BSe (R$\bar{3}$m, #166)
functional: rev-vdW-DF2
remark: doubtful: the cell may not be fully relaxed
atomic volume: 16.3 Å^3/atom

TiNiGa (P$\bar{6}$2m, #189)
functional: MACE-MPA-0 (machine-learned potential)
atomic volume: 13.9 Å^3/atom
experimental value: volume = 14.08 Å³/atom (diffraction)